| Formula | Space group | System | Theory | Remark | Result | lab value |
|---|---|---|---|---|---|---|
| tetragonal AlAgBaGe2 | No. 119 | neutral Al-on-Ag antisite (Al_Ag), 25-atom host supercell | DFT-r2SCAN | - | average outward displacement of the defect's nearest neighbors -0.118 Å; maximum displacement of a host atom from its unrelaxed position 0.183 Å | - |
| monoclinic MoTa3N4 | No. 10 | (110) facet, slab thickness = 5.0 Å | HISS | - | density of states within about 0.2 eV of the Fermi energy 0.307 states/eV per atom | - |
| tetragonal PdMgSrSi2 | No. 119 | (100) facet, slab thickness = 8.5 Å | mBEEF | doubtful | density of states within about 0.2 eV of the Fermi energy 0.418 states/eV per atom | - |
| hexagonal Zn6Ti2Sc | No. 191 | (10-10) facet, slab thickness = 12.7 Å | r2SCAN+rVV10 | - | workfunction 4.71 eV | - |
| orthorhombic Ni3Rh3Nb2 | No. 47 | - | DFT-r2SCAN | - | length of lattice vector a 3.792 Å; b-axis lattice constant 3.803 Å; c lattice constant 7.390 Å | - |
| Rb4KI5 | I4/mmm | - | DFT-PBEsol | - | bulk elastic modulus 11 GPa | - |
| Hf3TiO8 | P-43m | - | DFT-r2SCAN | - | length of lattice vector a 5.029 Å | - |
| triclinic Sn2CuAu | No. 1 | Ge replacing Sn (Ge_Sn) (site 3 of 6), substituted fraction x = 1/12 | vdW-DF2 | - | density of states within about 0.4 eV of the Fermi energy 0.370 states/eV per atom | - |
| cubic In2Ge2O7 | No. 227 | Si replacing In (Si_In), substituted fraction x = 1/8 | DFT-r2SCAN | - | calculated widest DOS gap near the Fermi level EF 1.829 eV; calculated HOMO-LUMO gap 0.000 eV | undoped In2Ge2O7 (C2/m): band gap = 4.43 eV |
| tetragonal Au5PdCa8 | No. 82 | - | DFT (LDA) | - | density of states within about 0.4 eV of the Fermi energy 0.519 states/eV per atom | - |
| monoclinic IrTaO4 | No. 12 | (100) facet, slab thickness = 17.8 Å | DFT-PBEsol | - | CBM depth below vacuum 5.65 eV | - |
| Mo2RuCu | P4mm | (110) surface, 9.0 Å film | DFT-HSE06 | - | calculated Eg 0.00 eV | - |
| tetragonal GaTa4B | No. 124 | - | SOGGA | doubtful: it includes the strain energy of another functional's geometry | formation energy from the elements -0.48 eV atom⁻¹ | - |
| monoclinic In3CuAu2Y2Ca | No. 8 | Li replacing Au (Li_Au), substituted fraction x = 1/6 | DFT-r2SCAN | - | substitution energy E_sub 1.61 eV | - |
| Ti3MoNi2 | P4/mmm | neutral Ti-on-Ni antisite, 24-atom cell | DFT-HSE06 | - | density of states within about 0.4 eV of the Fermi energy 0.763 states/eV per atom | - |
| monoclinic InAg2Sr2 | No. 15 | (010) facet, slab thickness = 6.1 Å | DFT-PBEsol | - | surface formation energy 0.72 J/m^2 | - |
| rhombohedral Ni5Pd2Co | No. 160 | - | MACE-MPA-0 (machine-learned potential) | - | bulk elastic modulus 200 GPa | - |
| Na2KP | - | slab model of the (110) surface, ca. 8 Å thick, in the ordered crystal's own setting, outermost Na sites occupied by Li | DFT-PBEsol | - | average nearest-neighbor distance ⟨dNN⟩ 2.878 Å; distance between the outermost atomic planes 5.602 Å; distance from a substituted site to the nearest host atom in the film 2.837 Å | - |
| monoclinic Zn2PSb2As | No. 9 | - | SG4 | - | density of states within about 0.4 eV of the Fermi energy 0.189 states/eV per atom | - |
| hexagonal Ni12Sc2P7 | No. 174 | - | DFT-r2SCAN | - | length of lattice vector a 8.919 Å; c lattice constant 3.575 Å | a = 9.013, c = 3.59 Å (diffraction) |
| hexagonal Al6Cu3LiNi2Zr6 | No. 174 | - | MACE-MPA-0 (machine-learned potential) | - | formation energy from the elements -0.46 eV atom⁻¹ | - |
| orthorhombic LuSeO3Cl | No. 62 | (010) facet, slab thickness = 10.2 Å | EV93 | - | CBM depth below vacuum 2.34 eV | - |
| hexagonal Sn3Ru2Ti3 | No. 189 | (10-10) facet, slab thickness = 12.6 Å | DFT-PBEsol | - | workfunction 4.23 eV | - |
| chalcopyrite ZnSiAs2 | - | Ni replacing Zn (Ni_Zn), substituted fraction x = 1/8 | DFT-r2SCAN | doubtful: the moment doesn't fit the electron count, so bands are partly filled on this k-mesh | net μ_spin per cell 1.767 Bohr magnetons; max. atomic spin moment ms 0.948 Bohr magnetons | - |